{"formula": "Ta3Nb2Au", "sg": "P4/mmm", "xc": "PBEsol", "remark": "without LO-TO splitting", "highest optical phonon frequency at Γ [cm^-1]": 222}
{"formula": "Ti4As3", "sg": "I-43d", "case": "neutral Ti self-interstitial, supercell of 28 atoms", "xc": "LDA", "density of electronic states g(E) within roughly 0.4 eV on either side of the Fermi level [states/eV per atom]": 0.761}
{"formula": "ordered Zr0.5Ti0.5Si0.5Ge0.5", "sg": "Pm", "xc": "PBEsol", "V/N [Å^3/atom]": 16}
{"formula": "VRu3", "sg": "P6_3/mmc", "case": "(0001) facet, 8.4-Å-thick slab", "xc": "r2SCAN", "WF [eV]": 4.6}
{"formula": "Mo3CoNi2Si3", "sg": "Imm2", "case": "(010) facet, 8.1-Å-thick slab", "xc": "MS-B86bl", "WF [eV]": 4.5}
{"formula": "ordered Cd0.5Hg0.5C2N2S2", "sg": "P1", "case": "neutral vacancy on the N sublattice, supercell of 28 atoms", "expt.": "undoped Cd0.5Hg0.5C2N2S2 (I-4): band gap = 3.27 eV", "xc": "SOGGA", "calculated widest DOS gap near the Fermi level EF [eV]": 1.216, "calculated ε(lowest unoccupied) − ε(highest occupied) [eV]": 0.350}
{"formula": "ordered Hf0.125Zr0.25Ti0.625N", "sg": "R3m", "xc": "r2SCAN", "formation energy per atom [eV/atom]": -1.9}
{"formula": "VCdI4", "case": "neutral vacancy on the Cd sublattice in a sheet, supercell of 36 atoms", "xc": "WC", "total spin moment ms of the cell [μB]": 16, "maximum site-projected spin moment [μB]": 2.887}